## GeSi₄ (R3̄m, No. 166)
GFN1-xTB (tight binding) results
theoretical smallest direct gap: 1.159 eV

## InGaAl2N4 (P-6m2), at 2 GPa
HSE06@PBE results
theoretical smallest direct gap: 2.986 eV

## S₃SeZn₄ (P3m1, No. 156)
r2SCAN results
theoretical smallest direct gap: 2.243 eV

## CaO₆Sc₂Zr (P2₁/c, No. 14)
PBE results
theoretical smallest direct gap: 3.319 eV

## defect chalcopyrite zinc indium selenide, (001) biaxial strain, ε = -2%
HSE06@PBE results
theoretical smallest direct gap: 1.660 eV
observed: unstrained ZnIn2Se4 (thiogallate, I-4): smallest direct gap 1.82 eV (300 K, optical)

## BaAg2ZrTe4 (Cmm2), +0.5% uniaxial strain along [010]
B3LYP results
theoretical smallest direct gap: 2.696 eV

## wurtzite cadmium telluride
LAK results
theoretical smallest direct gap: 1.493 eV
observed: CdTe (P63mc): band gap 1.47 eV (film, UV-Vis absorption)

## Hf₃O₈Zr (Amm2, No. 38), (001) biaxial strain, ε = -0.8%
r2SCAN results
theoretical smallest direct gap: 5.055 eV